According to SevenNet-l3i5 (machine-learned potential), Mn3Mg3Se2Te4 [Cm, monoclinic] (remark: without LO-TO splitting) has a top zone-centre optical mode of 238 cm^-1.
According to PBEsol+D3(BJ), CdPbSeTe [P4/nmm, tetragonal] (external pressure of 4 GPa) (remark: doubtful: the result may owe much to the strain of another method's geometry) has an optical reflectivity at a wavelength of 589 nm of 59.22 %, a n at 589 nm of 5.079 and an extinction coefficient k at 589 nm of 3.586.
At the MACE-MPA-0 (machine-learned potential) level, Nd2MnIr4As3 [P-4m2, tetragonal] shows an elastic tensor component C44 of 48.77 GPa, a Poisson's ratio (Hill) of 0.356, a polycrystalline longitudinal sound velocity of 4.136 km/s, a polycrystalline shear wave velocity of 1.958 km/s and a θD from the mean sound velocity of 248.9 K.
At the MACE-MPA-0 (machine-learned potential) level, PtPd2Zn6 [C2/m, monoclinic] shows a VRH shear modulus G of 37.46 GPa, an E_VRH of 101.0 GPa, a Poisson's ratio (Hill) of 0.349, a polycrystalline longitudinal sound velocity of 3.982 km/s, a polycrystalline shear wave velocity of 1.919 km/s and a θD from the mean sound velocity of 263.3 K.
According to SevenNet-0 (machine-learned potential), Pt2Ag [Cmmm, orthorhombic] has an enthalpy of formation of 0.0 eV atom⁻¹.
According to TPSS, Cu3Au-type TiPt3 has a volume per atom of 15 Å³/atom. Measurements on it find a volume of 14.80 Å³/atom (diffraction).
At the SevenNet-0 (machine-learned potential) level, SrFeHgGa2 [P4/mmm, tetragonal] (remark: not the ground state) shows an enthalpy of formation of -0.2 eV atom⁻¹.
According to rev-vdW-DF2, TiMo3SSe7 [Cm] (at 4 GPa) has a volume per atom of 19 Å³/atom.